rhombohedral Ni2 Pt1 Se3 Te3 (No. 146) was studied in LDA, where its mean density of states in a window of roughly ±0.2 eV centred on EF equals 0.449 states/eV per atom. hexagonal Ba1 Sn1 (No. 194) was studied in HSE12s (remark: doubtful), where its mean density of states in a window of roughly ±0.2 eV centred on EF equals 0.793 states/eV per atom and its mean Fermi speed equals 6.000 10⁵ m/s. Within vdW-DF3-opt2, Pd2AuAgSn4 (P-3m1) is found to have a mean density of states in a window of roughly ±0.2 eV centred on EF of 0.380 states/eV per atom. Within GW (G0W0@PBEsol), hcp Cu is found to have a mean density of states in a window of roughly ±0.2 eV centred on EF of 0.325 states/eV per atom and a mean Fermi speed of 9.856 10⁵ m/s. Within GGA-PBEsol, hexagonal Se2 Te2 V1 W1 (No. 187) is found to have a mean density of states in a window of roughly ±0.2 eV centred on EF of 0.296 states/eV per atom, a spin polarization around the Fermi energy of -26.90 % and a maximum spin magnetic moment on a single atom of 1.131 Bohr magnetons. NiCo2CuSn4 (C2/m) was studied in SG4, where its mean density of states in a window of roughly ±0.2 eV centred on EF equals 0.626 states/eV per atom. tetragonal Al2 Co1 Cu1 (No. 139) was studied in r²SCAN, where its mean density of states in a window of roughly ±0.2 eV centred on EF equals 0.474 states/eV per atom. Within GGA-PBEsol, tetragonal Cu1 Ni5 Zn2 (No. 139) is found to have a mean density of states in a window of roughly ±0.2 eV centred on EF of 1.096 states/eV per atom, a spin polarization around the Fermi energy of -21.76 % and a maximum spin magnetic moment on a single atom of 0.287 Bohr magnetons. cubic Au1 Co7 (No. 225) (in the Co7Cu lattice) was studied in BEEF-vdW, where its mean density of states in a window of roughly ±0.2 eV centred on EF equals 1.186 states/eV per atom, its spin polarization around the Fermi energy equals -79.06 %, its shear modulus (VRH average) equals 107.4 GPa, its Hill-averaged Young's modulus equals 283.4 GPa, its C11 equals 335.0 GPa and its C12 equals 224.3 GPa. Li3AgF6 (R3) was studied in LDA (remark: doubtful: a missing or small moment may come from starting with too little spin, or none), where its mean density of states in a window of roughly ±0.2 eV centred on EF equals 1.019 states/eV per atom. cubic In4 Pd1 Pt3 (No. 229) (ε_[110] = +0.75%, uniaxial) was studied in r²SCAN, where its mean density of states in a window of roughly ±0.2 eV centred on EF equals 0.308 states/eV per atom, its strain-induced change in total energy equals 0.183 meV per atom and its uniaxial stress σ (positive in tension) equals 0.385 GPa. BaMn2Ge2 (I4/mmm) (+1% biaxial strain in the (001) plane) was studied in GGA-PBEsol, where its mean density of states in a window of roughly ±0.2 eV centred on EF equals 0.626 states/eV per atom, its spin polarization around the Fermi energy equals -47.82 %, its maximum spin magnetic moment on a single atom equals 2.265 Bohr magnetons, its E_MCA (positive: easy axis, negative: easy plane) equals 0.342 meV per atom, its uniaxial magnetocrystalline anisotropy constant Ku (positive for easy axis) equals 2.701 MJ/m³ and its mL (most magnetic element) equals 0.029 Bohr magnetons. When unstrained BaMn2Ge2 (I4/mmm) is measured, the ordered moment is 3.6 μB (for Mn, roughly, at 2 K, by neutron diffraction). tetragonal Cu2 In2 O2 S1 Se1 (No. 99) was studied in r²SCAN+D4, where its mean density of states in a window of roughly ±0.2 eV centred on EF equals 0.186 states/eV per atom. rhombohedral B3 N3 P2 Sb2 (No. 160) was studied in r²SCAN+rVV10, where its mean density of states in a window of roughly ±0.2 eV centred on EF equals 0.200 states/eV per atom. Within r²SCAN, AuCu3 (I4/mmm) is found to have a mean density of states in a window of roughly ±0.2 eV centred on EF of 0.275 states/eV per atom and a mean Fermi speed of 10.87 10⁵ m/s. Within GGA-PBEsol, tetragonal Ba1 Ge1 In4 Si2 (No. 123) (in the BaMg4GeSi2 lattice) is found to have a mean density of states in a window of roughly ±0.2 eV centred on EF of 0.518 states/eV per atom, a C11 of 82.02 GPa, a C12 of 73.64 GPa, a C13 of 87.71 GPa, a C33 of 74.49 GPa and a C44 of -31.48 GPa. Within BEEF-vdW, orthorhombic Cd1 Ga3 (No. 65) (ε_[010] = -2%, uniaxial) is found to have a mean density of states in a window of roughly ±0.2 eV centred on EF of 0.408 states/eV per atom and a uniaxial stress σ (positive in tension) of -0.521 GPa. cubic Hf1 In4 Sc1 (No. 216) was studied in LAK, where its mean density of states in a window of roughly ±0.2 eV centred on EF equals 0.424 states/eV per atom. hexagonal B2 Ir3 Pu1 (No. 191) (biaxial ε∥ = +2.4%, (0001) plane) was studied in r²SCAN, where its mean density of states in a window of roughly ±0.2 eV centred on EF equals 0.360 states/eV per atom, its spin polarization around the Fermi energy equals 54.03 %, its maximum spin magnetic moment on a single atom equals 4.959 Bohr magnetons, its strain-induced change in total energy equals 23.10 meV per atom and its avg. in-plane stress (+ = tension) equals 11.07 GPa. Within r²SCAN, tetragonal Au8 Sc1 Ta1 (No. 83) is found to have a mean density of states in a window of roughly ±0.2 eV centred on EF of 0.300 states/eV per atom. CaTcF6 (Fm-3m) was studied in r²SCAN (remark: doubtful: the average over energy may be far from the value at the Fermi level itself, and can even change the other way), where its mean density of states in a window of roughly ±0.2 eV centred on EF equals 1.928 states/eV per atom. Within SCAN, monoclinic Pt1 S2 Sn1 Te2 (No. 10) (biaxial ε∥ = +1.2%, (001) plane) is found to have a mean density of states in a window of roughly ±0.2 eV centred on EF of 0.140 states/eV per atom. Within r²SCAN+SOC, rhombohedral Ag1 Al4 (No. 166) (uniaxially strained by -3.6% along [1-100], zero transverse strain) is found to have a mean density of states in a window of roughly ±0.2 eV centred on EF of 0.279 states/eV per atom. cubic Sn1 Ti3 (No. 221) (biaxial ε∥ = +2.4%, (110) plane) was studied in r²SCAN+SOC, where its mean density of states in a window of roughly ±0.2 eV centred on EF equals 1.278 states/eV per atom, its mean Fermi speed equals 1.792 10⁵ m/s, its strain-induced change in total energy equals 15.66 meV per atom and its avg. in-plane stress (+ = tension) equals 5.642 GPa. Within r²SCAN+SOC, hexagonal Al1 Ir1 Lu1 (No. 189) (biaxial ε∥ = -3.6%, (0001) plane) is found to have a mean density of states in a window of roughly ±0.2 eV centred on EF of 0.678 states/eV per atom and an avg. in-plane stress (+ = tension) of -2.879 GPa. RuPt4NiSi4 (Amm2) was studied in HSE (remark: doubtful), where its mean density of states in a window of roughly ±0.2 eV centred on EF equals 0.256 states/eV per atom. cubic O6 Ru1 Sr2 Ti1 (No. 225) was studied in WC (remark: doubtful: the run may have ended in a false, metastable or unconverged electronic or spin state), where its mean density of states in a window of roughly ±0.2 eV centred on EF equals 0.532 states/eV per atom and its maximum spin magnetic moment on a single atom equals 0.001 Bohr magnetons. monoclinic As4 Fe2 Mo1 Ti1 (No. 6) (in the CrMoFe2As4 lattice) was studied in HSE, where its mean density of states in a window of roughly ±0.2 eV centred on EF equals 0.174 states/eV per atom, its spin polarization around the Fermi energy equals 22.90 % and its maximum spin magnetic moment on a single atom equals 3.163 Bohr magnetons. Within SCAN, trigonal C2 Cd2 Ta1 Ti3 (No. 156) (in the Ti3TaIn2C2 lattice) is found to have a mean density of states in a window of roughly ±0.2 eV centred on EF of 0.557 states/eV per atom. tetragonal Cd1 Se1 Sn1 Te1 (No. 123) (pressurized to 3 GPa) was studied in GGA-PBEsol, where its mean density of states in a window of roughly ±0.2 eV centred on EF equals 0.180 states/eV per atom and its mean Fermi speed equals 7.870 10⁵ m/s. Within LDA, tetragonal Ge1 In2 S4 (No. 119) (pressurized to 8 GPa) is found to have a mean density of states in a window of roughly ±0.2 eV centred on EF of 0.181 states/eV per atom. Within WC, hexagonal close-packed Li is found to have a mean density of states in a window of roughly ±0.2 eV centred on EF of 0.489 states/eV per atom and a mean Fermi speed of 7.693 10⁵ m/s.